First-principles data

When orthorhombic Sr<sub>2</sub>Pt<sub>2</sub>Al (Immm) (same cell size and shape as Sr<sub>2</sub>Pt<sub>2</sub>Sn) is calculated with PBEsol, the electronic density of states near the Fermi level (within about 0.2 eV) is 0.465 states/eV per atom, the isotropically averaged Drude plasma energy is 4.100 eV and the product of resistivity and electron mean free path, averaged over directions is 18.89 10⁻¹⁶ Ω m².

We ran LDA on tetragonal BaSr<sub>3</sub>Pd (I4mm) (remark: doubtful: it includes the strain energy of another functional's geometry) and found that its ΔH<sub>f</sub> is -0.24 eV atom⁻¹.

When orthorhombic HfV<sub>2</sub>AlIn<sub>3</sub> (Fmm2) is calculated with PBEsol, the cell volume per atom is 17.9 Å^3/atom.

We ran HSE06 on orthorhombic Ag<sub>2</sub>PdS<sub>2</sub> (Cmc2<sub>1</sub>) (remark: doubtful: it relaxed to a cell whose proportions differ from the given one's by over 8%) and found that its ΔH<sub>f</sub> is -0.27 eV atom⁻¹.

When Al4As3Bi (P-43m) (on the lattice of Ga4As3Bi) is calculated with GAM, the lowest zone-center optical phonon frequency (negative if imaginary) is 76.09 cm^-1.

When Ga3Al4Sb7 (R3m) is calculated with HSE06, the theoretical smallest valence-to-conduction band gap at the same k-point is 1.159 eV.

We ran PBEsol on GaSb6P2As5 (R3m) (remark: without LO-TO splitting) and found that its highest Γ-point phonon frequency is 295 cm^-1.

When V2PdN (P63/mmc) (on the lattice of Ti2PdN) is calculated with mBEEF, the theoretical band gap E<sub>g</sub> is 0.00 eV.

We ran PBEsol on ZrVGa (I4/mmm) and found that its cell volume per atom is 16.7 Å^3/atom.

We ran HSE06 on tetragonal Lu<sub>4</sub>CNO<sub>2</sub> (I4/mmm) and found that its electronic density of states near the Fermi level (within about 0.2 eV) is 0.134 states/eV per atom.

We ran HSEsol+SOC on Ca2PdAu (Amm2) and found that its theoretical band gap E<sub>g</sub> is 0.00 eV.

We ran r2SCAN on tetragonal Ag<sub>2</sub>CuAsS<sub>4</sub> (I-4) and found that its lowest zone-center optical phonon frequency (negative if imaginary) is 19.80 cm^-1.

When trigonal AgAlSe<sub>2</sub> (P3m1) ([1-100] axis strained uniaxially by +1%) is calculated with r2SCAN (remark: without LO-TO splitting), the highest Γ-point phonon frequency is 360 cm^-1.

When Pd3In2 (I4/mmm) (on the lattice of Pd3Al2) is calculated with HSE06, the lowest zone-center optical phonon frequency (negative if imaginary) is 128.0 cm^-1.

When hexagonal MgTi<sub>5</sub> (P-6m2) (10 GPa) is calculated with HSE06, the cell volume per atom is 16.5 Å^3/atom.

When Sb3ScSe2S2Te2 (Cm) is calculated with r2SCAN+D3(BJ)+SOC, the CBM effective mass is 0.22 m_0.

When BiRhI6 (C2) is calculated with RS-DDH+SOC, the theoretical band gap E<sub>g</sub> is 1.89 eV.

Experiment gives unstrained SiO2 (hexagonal, P3121) a band gap of 8.9 eV (direct). We ran PBEsol on orthorhombic tridymite (SiO<sub>2</sub>) (C222<sub>1</sub>) ([100] axis strained uniaxially by +1.6%) and found that its theoretical band gap E<sub>g</sub> is 5.57 eV.

When rhombohedral CdZn<sub>3</sub>STe<sub>3</sub> (R3m) is calculated with PET-MAD-S 1.6 (machine-learned potential), the lowest zone-center optical phonon frequency (negative if imaginary) is 52.22 cm^-1.

As measured, unstrained MgSe (rock salt, Fm-3m) has an electronic permittivity of 5.9 and a refractive index of 2.44 (at 589 nm). When rock-salt MgSe (Fm-3m) (-4.5% uniaxial strain along [111]) is calculated with r2SCAN, the lowest zone-center optical phonon frequency (negative if imaginary) is 194.3 cm^-1, the orientationally averaged electronic relative permittivity ε<sub>r</sub>,∞ is 5.780, the direction-averaged n(0) is 2.404 and the birefringence Δn (n<sub>e</sub> − n<sub>o</sub>) is -0.019.

When orthorhombic ZnRuGa (Pmmm) is calculated with LDA, the cell volume per atom is 16.0 Å^3/atom.

When trigonal Cs<sub>2</sub>La<sub>2</sub>SSe<sub>3</sub> (P3m1) (-0.75% isotropic strain within the (0001) plane) is calculated with BLYP, the theoretical band gap E<sub>g</sub> is 2.31 eV.

Experiment gives AgLa (Pm-3m) a = 3.792 Å (1.8 K, neutron diffraction). When AgLa (Pm-3m) is calculated with PBEsol, the ρ is 7.758 g/cm^3, the average nearest-neighbor distance ⟨d<sub>NN</sub>⟩ is 3.249 Å, the lattice constant a is 3.752 Å and the average of the 8 shortest interatomic distances from the Ag site is 3.249 Å.

When SrSn (Cmcm) is measured, the density is 5.02 g/cm³ (CrB type, X-ray diffraction) and a = 5.033, b = 12, c = 4.493 Å (diffraction, on the paper's own axes). When SrSn (Cmcm) is calculated with r2SCAN, the ρ is 4.908 g/cm^3, the average nearest-neighbor distance ⟨d<sub>NN</sub>⟩ is 3.209 Å, the lattice constant a is 5.093 Å, the unit cell dimension b is 12.06 Å, the lattice parameter c is 4.546 Å and the average of the 2 shortest interatomic distances from the Sn site is 2.960 Å.

When In2Al5As4P3 (R3m) (+0.5% biaxial strain in the (0001) plane) is calculated with HSE06, the theoretical band gap E<sub>g</sub> is 1.64 eV.

When orthorhombic TiMoNi (Fmmm) is calculated with optPBE-vdW, the electronic density of states near the Fermi level (within about 0.2 eV) is 1.106 states/eV per atom.

When Ru3Ga (Fm-3m) is calculated with PBEsol, the lowest zone-center optical phonon frequency (negative if imaginary) is 183.2 cm^-1.

We ran r2SCAN on rhombohedral AlGa<sub>2</sub>B<sub>6</sub> (R-3m) and found that its electronic density of states near the Fermi level (within about 0.4 eV) is 0.133 states/eV per atom and its AlB<sub>2</sub>–GaB<sub>2</sub> mixing energy (P6/mmm endmembers as reference) is 14.60 meV atom⁻¹.

We ran HSE06 on trigonal SrIr<sub>2</sub>O<sub>6</sub> (P-31m) ([11-20]–[1-100] shear strain: +5.4%) and found that its net magnetization is 0.00 μB/atom.

We ran r2SCAN+rVV10 on orthorhombic In<sub>2</sub>Ga<sub>2</sub>P<sub>3</sub>Sb (Cmm2) and found that its ΔH<sub>f</sub> is -0.30 eV atom⁻¹.

We ran PBEsol on hexagonal RbBeAs (P-6m2) and found that its lowest zone-center optical phonon frequency (negative if imaginary) is 81.83 cm^-1.

We ran r2SCAN+rVV10 on rhombohedral Co<sub>3</sub>Al<sub>2</sub> (R-3m) and found that its cell volume per atom is 12.7 Å^3/atom.